formula & space group & method & remark & result & measured \\
\hline
spinel CdCr2Se4 & Fd-3m & revPBE & of the electrons alone, at long wavelengths & refractive index 3.50; birefringence δ 0.000 & refractive index 3.02 (spinel, 298 K) \\
fluorapatite (Ca5(PO4)3F) & - & RPBE & - & C33 142 GPa; C44 33.3 GPa; C66 40.0 GPa & C33 177 GPa (fluorapatite, 298 K), C44 42.5 GPa (fluoroapatite, single crystal), C66 49.5 GPa (fluorapatite, sonic velocity) \\
bütschliite K2Ca(CO3)2 & - & r²SCAN+D3 & - & calculated direct band gap 5.19 eV & - \\
A15 Mo3Ga & - & HSE06+D3 & - & E_form -0.2 eV atom⁻¹ & formation enthalpy -66.4 kJ/mol (powder, high-temperature direct synthesis calorimetry) \\